Calculated properties

Ca1 Mg2 Se3 (Immm, no. 71) by PBEsol => density 4.115 g/cm³, mean NN distance 2.730 Å, cell length a 3.937 Å, unit-cell parameter b 5.645 Å, c lattice constant 11.82 Å, ⟨dNN⟩ (Se site, 6-fold coordination) 2.799 Å
Ba2 O6 Sb1 Tl1 (I4/m, no. 87), at 8 GPa by HSE06 => min. optical phonon freq. at Γ (imag. as negative) 51.54 cm-1
β-TeO3, -0.8% uniaxial strain along [0001] by HSE06 => calculated energy band gap 2.97 eV; vs measured: unstrained TeO3 (R-3c): band gap = 3.1 eV (reanalysis of a published diffuse reflectance spectrum)
Co1 Mn1 Ru1 Sn1 (Pmmm, no. 47) by LDA => density of states N(E) averaged over approximately EF ± 0.4 eV 0.688 states/eV per atom, spin polarisation near the Fermi level 44.98 %, highest spin moment of any atom 3.196 Bohr magnetons
Cu2 Ir2 Pt1 (C2/m, no. 12) by r²SCAN => ⟨dNN⟩ (Pt site, 12-fold coordination) 2.677 Å
Al1 In1 Mg1 (Imma, no. 74) by PBEsol => volume per atom 22.1 Å³ per atom
Al1 In2 (I4/mcm, no. 140) by HSE06 => formation energy per atom 0.08 eV/atom
Ta3MoCo2 (Fmm2) by r²SCAN => density 14.03 g/cm³, mean NN distance 2.538 Å, cell length a 4.910 Å, unit-cell parameter b 8.642 Å, c lattice constant 8.445 Å, ⟨dNN⟩ (Ta site, 15-fold coordination) 2.946 Å
Co3 Cu1 Ta2 (R-3m, no. 166), +2.25% shear strain between [0001] and [1-100] by WC => density of states N(E) averaged over approximately EF ± 0.2 eV 1.070 states/eV per atom, energy difference ΔE with respect to the unstrained lattice 2.046 meV per atom, shear stress σs 2.378 GPa
Cu1 P2 Si1 (P-4m2, no. 115) by LDA => single-crystal elastic constant C13 91.02 GPa, single-crystal elastic constant C33 180.5 GPa, single-crystal elastic constant C44 62.24 GPa, Poisson's ratio (Hill) 0.329, longitudinal wave velocity of the polycrystalline aggregate 6.687 km/s, aggregate shear-wave velocity VS 3.373 km/s
ordered In0.5Al0.5As0.5Sb0.5 (Pmm2, no. 25), +1.2% uniaxial strain along [010] by r²SCAN => volume per atom 28.8 Å³ per atom
ZrS3 (P21/m), -1.5% uniaxial strain along [010] by rVV10 => energy difference ΔE with respect to the unstrained lattice 2.067 meV per atom, σ_uniaxial (tensile > 0) -2.082 GPa
F1 H2 Mg1 Rb1 (P4/mmm, no. 123), +0.75% uniaxial strain along [110] by PBEsol+D4 => static dielectric constant κ 8.5
Be1 Se2 Zn1 (P3m1, no. 156), -1.5% uniaxial strain along [0001] by r²SCAN => average lattice thermal conductivity at 300 K 23.91 W m⁻¹ K⁻¹, lattice thermal conductivity κ⊥ (normal to c) at 300 K 26.14 W m⁻¹ K⁻¹, c-axis lattice thermal conductivity at 300 K 19.45 W m⁻¹ K⁻¹, lattice thermal conductivity (κxx + κyy + κzz)/3 at 300 K with one isotope per element 26.40 W m⁻¹ K⁻¹
ordered CsK0.5Rb0.5Te (P-4m2, no. 115) by HSE03+SOC (remark: doubtful) => reciprocal of the direction-averaged inverse hole effective mass 2.519 m_e
Hf2 Pd3 Pt3 (Fmmm, no. 69) by rSCAN => density of states N(E) averaged over approximately EF ± 0.4 eV 0.258 states/eV per atom
Mg2 S3 Zn1 (Cc, no. 9), on the lattice of Mg2ZnSe3 by HSE06 (remark: without LO-TO splitting) => ω_max(Γ) 278 cm-1
Ge2 Pt1 (Pnnm, no. 58), -1% biaxial strain in the (001) plane by PBEsol (remark: without LO-TO splitting) => ω_max(Γ) 258 cm-1
Ni2 O4 Si1 (Fd-3m, no. 227) by r²SCAN+rVV10 => formation energy per atom -2.01 eV/atom; vs measured: formation enthalpy = -1390 kJ/mol (powder, 298.15 K)
Hf3 Pd1 (P4/mmm, no. 123) by PET-OMat-S (machine-learned potential) => arithmetic mean of the Voigt and Reuss shear moduli 47.09 GPa, modulus of elasticity (Hill average) 125.1 GPa, single-crystal elastic constant C11 182.3 GPa, single-crystal elastic constant C12 80.38 GPa, single-crystal elastic constant C13 104.6 GPa, single-crystal elastic constant C33 148.6 GPa
Ag3 Au1 Hf2 (P4mm, no. 99) by PBEsol (remark: without LO-TO splitting) => ω_max(Γ) 165 cm-1
Mn1 O6 Pd1 Sr4 (C2/m, no. 12) by PET-OMat-S (machine-learned potential) (remark: doubtful: the cell and its end members may not have kept one structure) => Sr2MnO3–Sr2PdO3 mixing energy (Immm endmembers as reference) -29.96 meV per atom
Cr5 Ga2 Hf1 (P-4m2, no. 115) by r²SCAN => density of states N(E) averaged over approximately EF ± 0.2 eV 0.747 states/eV per atom
Bi1 Cs1 Li4 Rb1 Sb1 (Pmm2, no. 25), at 4 GPa by evGW@r²SCAN => calculated energy band gap 2.05 eV
Bi1 Li2 Rb1 (R3m, no. 160) by r²SCAN => formation energy per atom -0.59 eV/atom
Br1 Cl1 Ga1 I1 (P21/m, no. 11) by LDA => formation energy per atom -0.98 eV/atom
SrLuCuS3 (Cmcm) by r²SCAN => formation energy per atom -1.95 eV/atom
Ca1 Ge1 Te2 (R-3m, no. 166), at 2 GPa by PBEsol => calculated smallest valence-to-conduction band gap at the same k-point 1.520 eV
ordered In0.6Al0.4P0.4As0.6 (R3m, no. 160) by MACE-MPA-0 (machine-learned potential) => arithmetic mean of the Voigt and Reuss shear moduli 27.46 GPa, modulus of elasticity (Hill average) 72.37 GPa, single-crystal elastic constant C11 111.2 GPa, single-crystal elastic constant C12 47.55 GPa, single-crystal elastic constant C13 38.59 GPa, single-crystal elastic constant C33 123.2 GPa
Hf1 Se1 Te1 (P3m1, no. 156), at 3 GPa by rVV10 (remark: without LO-TO splitting) => ω_max(Γ) 202 cm-1
HgI2 (Cmc21) by rVV10 => calculated energy band gap 1.42 eV; vs measured: band gap = 2.39 eV (β)
NaLi2H3I2ClBr3 (P1) by PBEsol => density 2.967 g/cm³, mean NN distance 1.977 Å, cell length a 7.322 Å, unit-cell parameter b 7.512 Å, c lattice constant 7.560 Å, mean separation ⟨d⟩ between lithium and its 4 closest neighbors 2.557 Å